Simulation summary

[PBEsol] RuSn2 (space group I4/mcm), +2% biaxial strain in the (110) plane: volume per atom = 20 Å3/atom; vs measured: unstrained RuSn2 (I4/mcm): volume 19.37 Å³/atom (diffraction)
[MS2] Ru5PdSi4 (space group P4/mmm): N(E) within ~0.2 eV of E_F = 0.648 states/eV per atom
[LDA] In2Te5 (space group C2/m): softest optical mode frequency at q = 0 (negative if unstable) = 33.73 cm⁻¹
[r2SCAN+SOC] Ba4Au4BiSb3 (space group P-43m): calculated electronic band gap = 0.0 eV